RbCd2Zn2As3 (P-4m2) was studied in PET-OMat-S (machine-learned potential), where its cell volume per atom equals 26 Å³ per atom. Within DFT-LDA, TlHF2 (R-3m) is found to have a Debye temperature (elastic) of 71.96 K. TaMo6Cr (Cm) was studied in hybrid DFT (HSE06), where its calculated E_gap equals 0.0 eV. Tl2RuCl2Br4 (C2/m) ((010) in-plane biaxial strain of -2.25%) was studied in SOGGA, where its cell volume per atom equals 26 Å³ per atom. ordered Hf0.75Ti0.25O2 (Cmmm) was studied in DFT (PBEsol) (remark: doubtful), where its directional harmonic mean hole mass ⟨1/mh*⟩⁻¹ equals 0.683 m_0. A 2D form of ZnCl2 (zinc chloride) was studied in DFT (PBEsol), where its E_vac − E_CBM equals 3.1 eV. Ti2ZrSe5Te (P3m1) (+3% biaxial (0001) strain at constant perpendicular cell length) was studied in r2SCAN+rVV10, where its calculated E_gap equals 0.0 eV. Within PET-OMAD-S (machine-learned potential), B1 indium arsenide is found to have a bulk modulus B of 69 GPa. When it is measured, the bulk modulus is 40.6 GPa (rock-salt, high-pressure phase, extrapolated to zero pressure, EDXD). Within DFT-LDA, TaRhCoZn (F-43m) is found to have a total magnetic moment per atom of 0.0 μ_B/atom. Ta8CP3 (P422) was studied in SevenNet-l3i5 (machine-learned potential), where its bulk modulus B equals 226 GPa. Within hybrid DFT (HSE06), Ca2PtNiO6 (R-3) is found to have a calculated Eg^dir of 1.327 eV. Within MEAM (force field), V5Co (Cmmm) ((001) in-plane biaxial strain of -0.75%) is found to have a cell volume per atom of 13 Å³ per atom. Within DFT (r2SCAN), Hf4Co2Cu (R-3m) (+2.4% strain applied along the [0001] axis) is found to have a mean transverse normal strain of -0.845 %. Within PET-OMat-S+D3(BJ) (machine-learned potential), GeSe2 (germanium diselenide) (Fdd2) (+2.4% biaxial (100) strain at constant perpendicular cell length) is found to have an E_strain of 4.144 meV per atom and an average in-plane stress (σxx + σyy)/2 (tensile > 0) of 0.877 GPa. AsNiO3 (Pnma) was studied in DFT (PBEsol) (remark: not the ground state; doubtful), where its formation enthalpy equals -1.0 eV/atom. Hf3Co2Ni2Si5 (Pmm2) (under 4 GPa) was studied in vdW-DF3-opt1, where its DOS within ~0.4 eV of EF equals 0.581 states/eV per atom. FeTe (Fm-3m) (on the lattice of GaTe) was studied in AM05, where its total magnetic moment per atom equals 1.7 μ_B/atom. ordered PtGeTe0.5Se0.5 (P21) (+1% strain applied along the [010] axis) was studied in PET-OMAD-S (machine-learned potential), where its E_strain equals 1.078 meV per atom and its uniaxial tensile stress (negative in compression) equals 1.788 GPa. Li2MgY3S6 (C2/m) (+2.25% shear strain between [001] and [010]) was studied in DFT (r2SCAN), where its mean nearest-neighbor separation equals 2.667 Å, its minimum distance from S to its nearest neighbors equals 2.620 Å and its maximum first-shell S–neighbour separation r_max equals 2.770 Å. Ruddlesden-Popper strontium orthotitanate (+4.5% strain applied along the [110] axis) was studied in DFT (PBEsol) (remark: doubtful), where its directional harmonic mean hole mass ⟨1/mh*⟩⁻¹ equals 1.548 m_0. Within HSE06+D3, In6TeSe2S3 (P3m1) (-1% strain applied along the [11-20] axis) is found to have a calculated E_gap of 0.7 eV. TiFe3Ga2 (P4/mmm) was studied in DFT (r2SCAN) (remark: doubtful: it relaxed to a cell whose proportions differ from the given one's by over 8%), where its total magnetic moment per atom equals 1.0 μ_B/atom. AuTlI4 (C2/m) was studied in r2SCAN+rVV10, where its average distance from the I site to its first coordination shell equals 2.656 Å. W2B (ditungsten boride) (I4/mcm) (-1.5% strain applied along the [001] axis) was studied in hybrid DFT (HSE06), where its cell volume per atom equals 12 Å³ per atom. When unstrained W2B (I4/mcm) is measured, the volume is 12.26 Å³/atom (diffraction).